{"formula": "(100) As4 Ga5 Sb1 surface", "sg": "No. 44", "case": "8.2 Å film", "xc": "DFT (PBE)", "electron affinity [eV]": 3.88}
{"formula": "TiO2 (titanium oxide)", "case": "(001)-oriented slab, about 9 Å thick", "xc": "DFT (PBE)", "electron affinity [eV]": 3.93}
{"formula": "P1 S3 Sn1", "case": "Ga_Sn in a sheet, 1 in 6", "xc": "HSE06@PBE", "electron affinity [eV]": 4.75}
{"formula": "KNaLi2Te2 (potassium sodium lithium telluride)", "sg": "No. 51", "case": "(110) facet, 7.0 Å film", "xc": "DFT (PBEsol)", "electron affinity [eV]": 2.66}
{"formula": "CdCl2 (cadmium chloride)", "sg": "No. 166", "case": "isolated sheet, 1 layer", "xc": "DFT-LDA", "electron affinity [eV]": 4.27}
{"formula": "(10-10) wurtzite AlAs surface", "sg": "No. 186", "case": "10.3 Å film", "experiment": "AlAs (zincblende, F-43m): electron affinity 3.51 eV (298 K)", "xc": "DFT-LDA", "remark": "doubtful: the k-points may have missed a band edge, or a crossing of bands", "electron affinity [eV]": 4.05}
{"formula": "(010) orthorhombic Cd2SnO4 surface", "case": "10.0 Å film", "xc": "DFT (PBEsol)", "electron affinity [eV]": 5.27}
{"formula": "Hf2 S1 Se5 Zr1", "sg": "No. 8", "case": "isolated sheet, 2 layers", "xc": "DFT-LDA", "remark": "doubtful", "electron affinity [eV]": 5.29}
{"formula": "Ga4 Se3 Te1", "case": "isolated sheet", "xc": "HSE06@PBE", "remark": "doubtful", "electron affinity [eV]": 3.55}
{"formula": "(11-20) Al2 As3 In3 P2 surface", "sg": "No. 160", "case": "8.3 Å film", "xc": "hybrid DFT (HSE06)", "electron affinity [eV]": 3.71}
{"formula": "ZrO2", "sg": "P42/nmc", "case": "(100) surface, 7.2 Å film", "experiment": "ZrO2 (phase not stated): electron affinity 2.5 eV", "xc": "DFT (r2SCAN)", "electron affinity [eV]": 2.30}
{"formula": "chalcopyrite ZnSiP2", "sg": "I-42d", "case": "(110) surface, 13.4 Å film", "xc": "PW91", "electron affinity [eV]": 4.69}
{"formula": "(110) cubic ZnS surface", "case": "7.6 Å film", "experiment": "electron affinity 3.8 eV ((110) face, photoemission ionisation energy minus band gap)", "xc": "PBEsol+D3", "electron affinity [eV]": 3.60}
{"formula": "(110) B2 KCl surface", "case": "8.1 Å film", "experiment": "KCl (Fm-3m): electron affinity 0.38 eV (single crystal, additively coloured crystal with K colloids, 300-450 C, assuming metal work function 2.2 eV, electronic conductivity temperature dependence)", "xc": "DFT (PBEsol)", "electron affinity [eV]": 1.42}
{"formula": "(11-20) B4 MgSe surface", "case": "4.2 Å film", "xc": "HSE06@PBE", "electron affinity [eV]": 2.99}
{"formula": "BiSb5Se3Te6", "sg": "Cm", "case": "sheet, 2 layers", "xc": "PBEsol+D3", "electron affinity [eV]": 4.40}
{"formula": "(110) chalcopyrite AgAlS2 surface", "sg": "No. 122", "case": "9.9 Å film", "xc": "DFT (PBEsol)", "electron affinity [eV]": 4.04}
{"formula": "Na2S", "sg": "Fm-3m", "case": "(110) surface, 6.8 Å film", "xc": "HSE06@PBE", "electron affinity [eV]": 2.20}
{"formula": "(001) wolframite-type ScTaO4 surface", "sg": "No. 13", "case": "5.2 Å film", "xc": "DFT (PBEsol)", "electron affinity [eV]": 3.76}
{"formula": "GaAl4P4As", "sg": "R3m", "case": "(11-20) surface, 5.8 Å film", "xc": "DFT (r2SCAN)", "electron affinity [eV]": 5.02}
{"formula": "(110) tetragonal AgGaS2 surface", "case": "4.0 Å film", "xc": "PBE+D3(BJ)", "electron affinity [eV]": 3.75}
{"formula": "Pb2SSe", "sg": "P4/mmm", "case": "(110) surface, 6.1 Å film", "xc": "HSE06@PBE", "electron affinity [eV]": 2.84}
{"formula": "BaTe3 (barium telluride)", "sg": "No. 113", "case": "(100) facet, 4.0 Å film", "xc": "DFT (PBE)", "electron affinity [eV]": 2.93}
{"formula": "YIn2GaN4", "sg": "Cm", "case": "(010) surface, 3.6 Å film", "xc": "r²SCAN+D3(BJ)", "electron affinity [eV]": 2.52}